Calculations on Ag1 Te1 Tl1 [Pnma] ((001) plane strained biaxially by +1.6%) with HSE yield a lattice constant a of 8.893 Å, a lattice constant b of 4.991 Å, a lattice constant c of 7.844 Å, a density of 8.392 g/cm³, a mean distance to the nearest neighbour of 3.018 Å and a shortest distance from Te to its first shell of neighbours of 2.823 Å. In the lab, Ag1 Te1 Tl1 (Pnma) shows a = 8.754, b = 4.854, c = 7.75 Å (diffraction, on the paper's own axes).
Calculations on Li1 Pd2 Pt1 [P4/mmm] with PET-MAD-S 1.6 (machine-learned potential) yield a shear modulus (Hill average) of 50.02 GPa, a Young's modulus (Hill average) of 134.4 GPa, an elastic constant C11 of 175.1 GPa, an elastic constant C12 of 111.9 GPa, an elastic constant C13 of 133.0 GPa and an elastic constant C33 of 190.4 GPa.
With r²SCAN, we obtain for Al8 Ir2 Rh1 Ti1 [P4/mmm] an energy of formation of -0.5 eV/atom.
With rVV10, we obtain for C2 F6 O6 Se2 Zn1 [R-3] an energy of formation of -1.1 eV/atom.
With DD-RSH-CAM, we obtain for o-HfO2 [Pca21] a calculated band gap of 7.0 eV. When HfO2 (phase not stated) is measured, the band gap is 5.8 eV (approximate).
Calculations on 3R-MoS2 [R3m] (+3% uniaxial strain along [0001]) with rev-vdW-DF2 (remark: without LO-TO splitting) yield a top optical phonon of 457 cm-1. In the lab, unstrained MoS2 (P63/mmc) shows a highest zone-centre phonon of 470 cm⁻¹ (300 K, infrared reflectivity).
Calculations on Cu3 Ti1 [Pmmn] with r²SCAN yield a volume of 13 Å³/atom.
Calculations on Ge2 La1 Ni2 [I4/mmm] with r²SCAN yield a lowest optical phonon at the zone centre (negative if imaginary) of 22.07 cm⁻¹.
Calculations on S2 Se1 Te2 Zn5 [Cm] ((001) plane strained biaxially by +2%) with SevenNet-0 (machine-learned potential) yield a lowest optical phonon at the zone centre (negative if imaginary) of 42.79 cm⁻¹.
With HSE, we obtain for Ta2WCB2 [Amm2] a calculated band gap of 0.0 eV.
With AM05, we obtain for Mo1 Ta1 [Cmme] a density of states within about 0.2 eV of the Fermi level of 0.664 states/eV per atom and a mean Fermi velocity of 6.077 10⁵ m/s.
With HSE, we obtain for CsZnBiF6 [P312] a bulk modulus of 25 GPa.
With r²SCAN, we obtain for Au3 In1 Sc4 [R-3m] (biaxially strained by +2% in the (10-10) plane, cell otherwise fixed) a mean distance to the nearest neighbour of 2.910 Å, a shortest distance from Sc to its first shell of neighbours of 2.872 Å and a longest distance from Sc to its first shell of neighbours of 3.682 Å.
Calculations on Mg2B [R-3m] with r²SCAN yield a resistivity times mean free path, ρλ (along c) of 16.25 10⁻¹⁶ Ω m².
With LDA (VWN), we obtain for As1 Te2 Y3 [P-3m1] ((0001) plane strained biaxially by -0.75%) a density of states within about 0.2 eV of the Fermi level of 0.486 states/eV per atom.
Calculations on Br6 Cd1 Ti1 [R-3] with DD-r2SCANH yield a calculated smallest direct gap of 2.731 eV.
With OFR2, we obtain for IrTaO4 [I41md] a hole mass (harmonic mean over directions) of 1.202 m_e.
With GGA-PBEsol, we obtain for Ge3 La2 Ni1 [Pmm2] a volume of 22 Å³/atom.
Calculations on Co1 In3 Ni2 [P4/mmm] with GGA-PBEsol yield a density of states within about 0.2 eV of the Fermi level of 0.547 states/eV per atom, a spin polarisation near the Fermi level of 0.58 %, a shear modulus (Hill average) of 50.65 GPa, a Young's modulus (Hill average) of 135.8 GPa, an elastic constant C11 of 179.3 GPa and an elastic constant C12 of 119.5 GPa.
With PBEsol+SOC, we obtain for Ti1 Zn1 Zr2 [P4/mmm] a density of states within about 0.2 eV of the Fermi level of 1.248 states/eV per atom and a mean Fermi velocity of 2.552 10⁵ m/s.
Calculations on O6 Pb1 Si1 Te1 [P312] with SevenNet-0 (machine-learned potential) yield a bulk modulus of 105 GPa.
Calculations on La6 Mn1 N2 Zn1 [I4/mmm] ((110) plane strained biaxially by +1.2%) with HSE (remark: doubtful) yield an energy relative to the unstrained cell of 2.135 meV/atom and a mean in-plane stress, positive in tension of 1.048 GPa.
Calculations on Te1 Ti3 [Cmcm] with MACE-MPA-0 (machine-learned potential) yield a bulk modulus of 114 GPa.
Calculations on CdI2-type SnSe2 (sheared by +3% between the [11-20] and [1-100] axes) with HSE06+D3 yield a lowest optical phonon at the zone centre (negative if imaginary) of 116.5 cm⁻¹.